Simulation summary

Calculations on W2MoS6 (#8) with PET-MAD-S 1.6+D3(BJ) (machine-learned potential) yield a ΔH_f of -1.03 eV atom⁻¹.
Calculations on a 2D sheet of BiSbSTe2 (#160) (3-layer stack) with r2SCAN+rVV10 (remark: doubtful) yield an ionization potential (IP) of 5.77 eV.
With DFT (PBE), we obtain for a neutral germanium antisite on the silicon site (GeSi) in ordered Sn0.5Ge0.25Si0.25 (#156) (36 atoms per supercell) an average DOS within approximately ±0.4 eV of the Fermi level of 0.262 states/eV per atom.
With DFT-LDA, we obtain for an arsenic atom occupying a selenium lattice site (AsSe) (site 3 of 3) in a sheet of Sn3SSe3Te2 (16.7% As substitution) a calculated energy separation between the highest filled and lowest empty states of 0.000 eV.
With MACE-MPA-0 (machine-learned potential), we obtain for a neutral zirconium antisite on the titanium site (ZrTi) in Sr3ZrTi2O9 (#164) (30-atom host supercell, chemical potentials taken from the elemental phases) an energy of formation of 0.01 eV.
With hybrid DFT (HSE06), we obtain for a (11-20) film of In2PSb (about 9 Å thick ({110} on the underlying cubic axes), with As for the outermost Sb) an ionization potential (IP) of 5.36 eV.
Calculations on GaAl3B2AsP5 (#8) with PET-OMat-S (machine-learned potential) yield a polycrystalline longitudinal sound velocity of 7.443 km s⁻¹, a polycrystalline shear wave velocity of 4.339 km s⁻¹ and a Debye temperature from elastic constants of 547.7 K.
Calculations on the (001) surface plane of BaSi (#63) (10.2-Å-thick slab) with DFT (PBE) yield an average DOS within approximately ±0.2 eV of the Fermi level of 0.682 states/eV per atom.
Calculations on the (11-20) surface plane of TiTaC2 (#166) (9.3-Å-thick slab) with DFT (PBEsol) yield a calculated VBM–CBM gap of 0.00 eV.
In the lab, Si3N4 (phase not stated) shows a mean surface energy of 1.8 J/m² (powder, clean, not oxidised). With WC, we obtain for the (0001) surface plane of β-Si3N4 (7.3-Å-thick slab) (remark: doubtful: it includes the strain energy of another functional's geometry) an E_surf of 2.86 J/m2.
Calculations on TaWS2Se2 (#187) with DFT (r2SCAN) (remark: doubtful) yield an average DOS within approximately ±0.4 eV of the Fermi level of 0.367 states/eV per atom.
Calculations on a nitrogen atom occupying an oxygen lattice site (NO) (4-fold site) in ordered Sn0.5Si0.5O2 (#65) (12.5% N-doped, +3% (010) epitaxial strain ({110} in tetragonal indexing)) with DFT (PBE) yield a calculated largest energy gap near the Fermi level of 0.748 eV and a calculated energy separation between the highest filled and lowest empty states of 0.748 eV.
In the lab, BiFeO3 (R3c) shows an ordered moment of 4.11 μB (rhombohedrally distorted perovskite, single crystal, for Fe). With DFT (PBE), we obtain for alpha-BiFeO3 a maximum site-projected spin moment of 3.701 μB.
Calculations on ordered Sn0.25Si0.5Ge0.25O2 (#1) with DFT (PBEsol) yield a mean electronic dielectric constant ε_∞ of 2.743 and a static refractive index n(0) averaged over directions of 1.656.
With DFT (r2SCAN), we obtain for a neutral vacant tellurium site (VTe) (site 1 of 3) in ordered Sn0.2Ge0.8Se0.4Te0.6 (#8) (30 atoms per supercell) a mean radial displacement of the defect's first coordination shell (positive outward) of -0.295 Å and a maximum atomic displacement in the host lattice of 1.131 Å.
Calculations on the (010) surface plane of Sc2AlIn3N6 (#12) (14.3-Å-thick slab) with DFT-LDA yield an ionization potential (IP) of 4.27 eV.
With DFT (PBE), we obtain for the (110) surface plane of Ta3MoCo2 (#42) (8.6-Å-thick slab) an average DOS within approximately ±0.2 eV of the Fermi level of 1.088 states/eV per atom.
With PET-MAD-S 1.6 (machine-learned potential), we obtain for In4AlP3Sb2 (Cm) a cell volume per atom of 28.0 Å³/atom.
When ZnO (P63mc) is measured, the shear modulus is 45.5 GPa (298 K, isotropic average from single-crystal elastic constants), the Young's modulus is 123.5 GPa (ceramic, pore-free) and the Poisson's ratio is 0.351 (ceramic, 298 K, 0.5% porosity). Calculations on B1 ZnO with MACE-MPA-0 (machine-learned potential) yield a Hill shear modulus of 67.05 GPa, a Hill Young's modulus E_H of 179.2 GPa, an elastic tensor component C11 of 241.7 GPa, an elastic tensor component C12 of 153.1 GPa, an elastic tensor component C44 of 88.50 GPa and a Hill-averaged Poisson ratio of 0.337.
With DFT-LDA, we obtain for the (010) surface plane of FeCoNi (#44) (5.2-Å-thick slab) a WF of 5.10 eV.
With DFT (PBEsol), we obtain for Hg2Zn3S4Se (Imm2) a polycrystalline shear wave velocity of 1.999 km s⁻¹ and a Debye temperature from elastic constants of 237.9 K.
Calculations on the (11-20) surface plane of YAlO3 (#167) (10.6-Å-thick slab) with WC yield an ionization potential (IP) of 6.43 eV.
Calculations on an arsenic atom occupying a sulfur lattice site (AsS) (next to 3 W) in ordered Mo0.5W0.5S2 (#187) (1/16 substitution) with MACE-MPA-0+D3(BJ) (machine-learned potential) yield a substitution energy E_sub of 1.71 eV.
Calculations on a sheet of SnSb2Te4 (R-3m) (1 layer) with r2SCAN+rVV10 yield an EA of 4.18 eV.
With DFT (PBEsol), we obtain for a gallium atom occupying a silicon lattice site (GaSi) in WSiC2 (#160) (1/7 substitution) a substitution energy E_sub of 1.07 eV.
With PET-OMat-S (machine-learned potential), we obtain for Ge3C (#156) an elastic tensor component C44 of 46.27 GPa, a Hill-averaged Poisson ratio of 0.276, a theoretical Vickers hardness (H_v, empirical model) of 6.504 GPa, a polycrystalline longitudinal sound velocity of 5.060 km s⁻¹, a polycrystalline shear wave velocity of 2.816 km s⁻¹ and a Debye temperature from elastic constants of 359.1 K.
Calculations on CdI2-type HfSe2 with MACE-MPA-0+D3(BJ) (machine-learned potential) yield a cell volume per atom of 23.9 Å³/atom.
With DFT (PBE), we obtain for IrNi2CuPtAl5 (#8) a ΔH_f of -0.62 eV atom⁻¹.
In the lab, SiO2 (amorphous) shows an electron affinity of 0.9 eV (300 K, approximate). With DFT (PBE), we obtain for the (001) surface of stishovite (SiO2) (P42/mnm) (4.0 Å film) an EA of 5.06 eV.
Calculations on an oxygen atom occupying a nitrogen lattice site (ON) (site 1 of 3) in HfZrNbN3 (#5) (1/15 substitution) with DFT (PBEsol) yield an average DOS within approximately ±0.4 eV of the Fermi level of 0.327 states/eV per atom.
Calculations on the (010) surface plane of Cu2NiSn (#11) (6.4-Å-thick slab) with DFT (r2SCAN) yield a WF of 4.71 eV.
With DFT (PBEsol), we obtain for the (100) surface plane of TaW (#65) (11.2-Å-thick slab) an average DOS within approximately ±0.2 eV of the Fermi level of 1.095 states/eV per atom.